First-principles data

| crystal | symmetry | theory | K0 [GPa] | experiment |
|---|---|---|---|---|
| Al₂LaSi₂ | P3̄m1, #164 | r²SCAN | 77 | - |
| ReCd₇Hg₈Te₈S₈ | P1, #1 | r²SCAN | 41 | - |
| Nb₇CrLi₂₄O₃₂ | Cm, #8 | r²SCAN | 101 | - |
| AuScSi | P6̄m2, #187 | r²SCAN | 125 | - |
| Hf2TaMn3 | P63/mmc | r²SCAN | 108 | - |
| InTe₂ | P3̄m1, #164 | r²SCAN+rVV10 | 51 | - |
| Sn₆Co₄Gd | I4̄2m, #121 | r²SCAN | 111 | - |
| InSb2Se3 | C2/m | r²SCAN+rVV10 | 24 | - |
| SnSb₃ | R3̄m, #166 | r²SCAN+rVV10 | 35 | - |
| InSc₃S₆ | I4₁/amd, #141 | r²SCAN | 60 | - |
| HgCdO2 | C2/m | r²SCAN+rVV10 | 69 | - |
| ReTi₁₅Si₁₆ | Cm, #8 | r²SCAN | 161 | - |
| InTi₃C₂ | P6₃/mmc, #194 | PBEsol | 163 | - |
| AlIr₃Sc₂ | Cmmm, #65 | PBEsol | 201 | - |
| m-Ni₄B₃ | - | r²SCAN | 235 | - |
| iron(II) aluminate | I4₁/amd, #141 | r²SCAN+U | 206 | FeAl2O4 (Fd-3m): bulk modulus = 210.3 GPa (single crystal, MHz ultrasonics) |
| Zr₄CN | Imma, #74 | r²SCAN | 139 | - |
| Al₆NbZr | P4/mmm, #123 | r²SCAN | 122 | - |
| SnGa₂Au₂ | P6₃/mmc, #194 | r²SCAN | 88 | - |
| Zn₇CdO₈ | P3m1, #156 | r²SCAN | 142 | - |
| K3Nb2S11 | C2/c | r²SCAN+rVV10 | 18 | - |
| SnCu₈ | I4/mmm, #139 | PBEsol | 150 | - |
| PtNi₃Ge₄ | P2₁/m, #11 | r²SCAN | 152 | - |
| CdHgPCl | Pmma, #51 | r²SCAN+rVV10 | 32 | - |